Simulation summary

Crystal, Symmetry, Case, Theory, Mean atomic volume [Å3/atom], measured
cubic BaF2, -, -0.8% (110) biaxial strain, PBEsol, 19.4, unstrained BaF2 (Fm-3m): volume 19.86 Å³/atom (diffraction)
ordered In0.75Ga0.25P0.25As0.75, Amm2, -, PET-OMat-S (machine-learned potential), 27.4, -
AuCu3N, Pm-3m, -, r2SCAN, 12.0, -
Rh4TiAl3, P4/mmm, -, PET-OMAD-S (machine-learned potential), 13.4, -